Computed values

Formula; Symmetry; Functional; Remark; Result; measured
Mn2CrSbS6; C2/c; r2SCAN+rVV10; the magnetic order is undecided; "maximum local magnetic moment 4.09 Bohr magnetons; magnitude of the spin polarisation P at the Fermi energy 67 %"; -
MnFeHfN3; C2/m; r²SCAN; -; "maximum local magnetic moment 2.94 Bohr magnetons; volume magnetization μ0M 0.00 T"; -
BiMnO3; P21/m; r2SCAN+U; -; "maximum local magnetic moment 3.32 Bohr magnetons; volume magnetization μ0M 0.00 T; min(E_non-FM) − EFM -46 meV per magnetic atom"; "BiMnO3 (C2/c): net moment 0.78 μB/atom (at 5 K); BiMnO3 (monoclinic perovskite, C2): ordered moment 3.2 μB (for Mn, 20 K, neutron powder diffraction)"
tetragonal Cr₂RuSb₆; I4/mcm; r2SCAN+rVV10; the magnetic order is undecided; "maximum local magnetic moment 3.53 Bohr magnetons; volume magnetization μ0M 0.44 T; magnitude of the spin polarisation P at the Fermi energy 47 %; min(E_non-FM) − EFM 1 meV per magnetic atom"; -
FeTaO4; P2/c; r2SCAN+U+rVV10; -; "maximum local magnetic moment 3.99 Bohr magnetons; volume magnetization μ0M 0.00 T; min(E_non-FM) − EFM -23.2 meV per magnetic atom"; FeTaO4 (P42/mnm): ordered moment 2.96 μB (for Fe, 77 K)
hexagonal Sc₄B₃Bi; P6̄m2; r²SCAN; the magnetic order is undecided; "maximum local magnetic moment 0.03 Bohr magnetons; volume magnetization μ0M 0.01 T; magnitude of the spin polarisation P at the Fermi energy 4 %"; -
tetragonal V₂CoC₂; I4/mmm; r²SCAN; -; "maximum local magnetic moment 1.36 Bohr magnetons; volume magnetization μ0M 0.00 T; magnitude of the spin polarisation P at the Fermi energy 0.00 %; min(E_non-FM) − EFM -28 meV per magnetic atom"; -
triclinic NiPdF₄; P1̄; r2SCAN+U; -; "maximum local magnetic moment 1.72 Bohr magnetons; volume magnetization μ0M 0.00 T; min(E_non-FM) − EFM -6 meV per magnetic atom"; -
Sr4CoN3; P2/m; r²SCAN; the magnetic order is undecided; "maximum local magnetic moment 2.06 Bohr magnetons; volume magnetization μ0M 0.00 T; magnitude of the spin polarisation P at the Fermi energy 0.00 %; min(E_non-FM) − EFM -2 meV per magnetic atom"; -
orthorhombic Na₂MgMn₂P₂F₂; Cmce; r²SCAN; -; "maximum local magnetic moment 3.69 Bohr magnetons; volume magnetization μ0M 0.00 T; min(E_non-FM) − EFM -582 meV per magnetic atom"; -
ZrTi3CrMn3Fe4; Cm; r²SCAN; -; "maximum local magnetic moment 2.77 Bohr magnetons; volume magnetization μ0M 0.72 T; magnitude of the spin polarisation P at the Fermi energy 14 %"; -
orthorhombic CuMnO₂; Pnma; r2SCAN+U; -; "maximum local magnetic moment 3.42 Bohr magnetons; volume magnetization μ0M 0.00 T; min(E_non-FM) − EFM -3 meV per magnetic atom"; CuMnO2 (triclinic, magnetically ordered, P-1): ordered moment 3.05 μB (powder, for Mn, earlier neutron diffraction)
monoclinic NiSi₂Se₅F; Pc; r2SCAN+rVV10; -; "maximum local magnetic moment 1.04 Bohr magnetons; volume magnetization μ0M 0.00 T; min(E_non-FM) − EFM -81 meV per magnetic atom"; -
CaLa2Fe3Ru3Ge6; I-4m2; r²SCAN; -; "maximum local magnetic moment 2.80 Bohr magnetons; volume magnetization μ0M 0.00 T; magnitude of the spin polarisation P at the Fermi energy 0.00 %; min(E_non-FM) − EFM -67 meV per magnetic atom"; -
orthorhombic RbGdCdSe₃; Cmcm; r2SCAN+rVV10; -; "maximum local magnetic moment 6.99 Bohr magnetons; volume magnetization μ0M 0.00 T; min(E_non-FM) − EFM -2 meV per magnetic atom"; -
triclinic Co₂As₂O₅; P1̄; r2SCAN+U; the magnetic order is undecided; "maximum local magnetic moment 2.60 Bohr magnetons; volume magnetization μ0M 0.29 T; min(E_non-FM) − EFM -3 meV per magnetic atom"; -